Computed values

When SnCF8 (space group P-42m) is calculated with r2SCAN+rVV10, the computed minimum vertical gap between the valence and conduction bands is 4.97 eV. We ran r2SCAN+U+rVV10 on Mn3Si6O16 (space group P1) and found that its computed minimum vertical gap between the valence and conduction bands is 1.59 eV. We ran HSE06 on the lithium ruthenium niobium oxide Li2RuNbO6 (space group R3) and found that its computed minimum vertical gap between the valence and conduction bands is 2.46 eV. We ran HSE06 on AlGeSe (space group P-3m1) and found that its computed minimum vertical gap between the valence and conduction bands is 1.42 eV and its computed E_gap with SO coupling is 1.04 eV. When the nickel tungsten oxide NiW2O7 (space group Pa-3) is calculated with r2SCAN+U+rVV10, the computed minimum vertical gap between the valence and conduction bands is 3.95 eV. When Ba4Sr2Sn3Tc3O18 (space group P4/mbm) is calculated with HSE06, the computed minimum vertical gap between the valence and conduction bands is 2.20 eV, the density ρ is 6.96 g/cm3 and the energy above the convex hull of competing phases is 11 meV atom⁻¹. We ran HSE06 on CaSnO3 (space group Pnma) and found that its computed minimum vertical gap between the valence and conduction bands is 4.29 eV and its computed E_gap with SO coupling is 4.19 eV. When it is measured, the band gap is 4.4 eV (powder, diffuse reflectance). We ran HSE06 on the lithium mercury tin selenide Li2HgSnSe4 (space group Pmn21) and found that its computed minimum vertical gap between the valence and conduction bands is 1.90 eV. Measurements on Li2HgSnSe4 (Pmn21) find a band gap of 1.93 eV (single crystal). When TaSiO4 (space group P-1) is calculated with r2SCAN, the computed minimum vertical gap between the valence and conduction bands is 0.62 eV. When Mg2NBr (space group R-3m) is calculated with HSE06, the computed minimum vertical gap between the valence and conduction bands is 3.29 eV. When the cobalt hafnium tin oxide Co2HfSnO6 (space group P3) is calculated with r2SCAN+U+rVV10, the computed minimum vertical gap between the valence and conduction bands is 2.37 eV. We ran r2SCAN+U on the thallium copper oxide TlCu3O6 (space group Cmmm) and found that its computed minimum vertical gap between the valence and conduction bands is 0.38 eV.